Compound, Space group, Case, Functional, Result, experiment
rhombohedral aluminum trifluoride, -, -, r²SCAN, bulk elastic modulus 47 GPa, "bulk modulus = 53.06 GPa (powder, 295 K, diamond-anvil X-ray diffraction)"
triclinic Al3TaMo4O20, P-1, -, r²SCAN+U, magnetic moment per atom 0.00 μB per atom, -
monoclinic GaZr4Sn3Te2Se2, P2_1/m, -, r²SCAN, formation energy -0.92 eV atom⁻¹, -
NaSr4Y(BO3)4, P2/m, -, HSE06, calculated energy band gap 5.60 eV, -
tetragonal Na17CaMg18RhBi17, P4mm, -, r²SCAN+rVV10, formation energy -0.49 eV atom⁻¹, -
rhombohedral Y2Pd6B, R-3m, (10-11) face, PBEsol, electron work function 4.50 eV, -
monoclinic CdAlSiP3, P2_1, -, r²SCAN+rVV10, magnetic moment per atom 0.00 μB per atom, -
tetragonal BeSi3As2, P-4m2, -, r²SCAN, magnetic moment per atom 0.00 μB per atom, -
hexagonal strontium monoxide, P6_3/mmc, -, "a calculation of effective masses (r²SCAN on HSE06's structure, without spin-orbit coupling)", splitting between the spin-up and spin-down conduction band minima 0.00 eV; CB to CB+1 separation ΔE at the CBM k-point 3.74 eV; smallest energy separation to the next band among states near the valence band maximum 0.20 eV; smallest principal effective mass of holes 0.47 m0; m_h* along the heaviest direction 3.82 m0; energy separation between the VBM and the opposite-spin valence band edge 0.00 eV, -
tetragonal LiTiPd, P4/nmm, -, BEEF-vdW, formation energy -0.44 eV atom⁻¹, -
rhombohedral MnRu3Ga4, R-3m, -, r²SCAN, formation energy -0.37 eV atom⁻¹, -
monoclinic CsSiTe2, C2/m, -, r²SCAN, crystallographic density D_x 4.09 g/cm^3; energy relative to competing phases 43 meV/atom; E_coh 3.11 eV atom⁻¹, -
monoclinic silver hexafluoroaluminate, C2/m, -, r²SCAN, crystallographic density D_x 5.99 g/cm^3; energy relative to competing phases 1 meV/atom; E_coh 4.01 eV atom⁻¹, -
Ag2Au3Sc5O10, C2/m, N on O's site, "r²SCAN, against HSE06's band edges", "ionization energy of the deepest defect level, measured from the nearer band edge 0.68 eV; dopant acceptor level above the VBM 0.68 eV", -
hexagonal barium titanium oxide, P6_3/mmc, -, HSE06, formation energy -3.22 eV atom⁻¹, BaTiO3 (P4mm): formation enthalpy = -1659.8 kJ/mol (298 K)
triclinic Ta3VSb12O32, P1, -, r²SCAN, V/N 13.2 Å3/atom, -
tetragonal SnO(SO4), P4_122, (100) face, r²SCAN, surface energy γ 0.61 J m⁻², -
rhombohedral CsCu5O3, R-3m, -, r²SCAN+U+rVV10, formation energy -0.68 eV atom⁻¹, -
anatase titanium(IV) oxide, I4_1/amd, -, r²SCAN+rVV10, bulk elastic modulus 201 GPa, "bulk modulus = 178 GPa (powder, high-pressure X-ray diffraction)"
orthorhombic Sc2SnO, Pnma, -, r²SCAN, crystallographic density D_x 4.79 g/cm^3; energy relative to competing phases 94 meV/atom; E_coh 5.48 eV atom⁻¹; N(E_F) 0.30 per eV per atom, -
Si3SbAs2, C2/m, -, r²SCAN+D4, V/N 24.8 Å3/atom, -
orthorhombic Zr8Ga3Ge11BiTe, Amm2, -, r²SCAN, V/N 19.1 Å3/atom, -
β-tricadmium tellurate, -, -, HSE06, magnetic moment per atom 0.00 μB per atom, -
rhombohedral Ti4Mo3Co, R-3m, (01-18) face, r²SCAN, electron work function 4.44 eV, -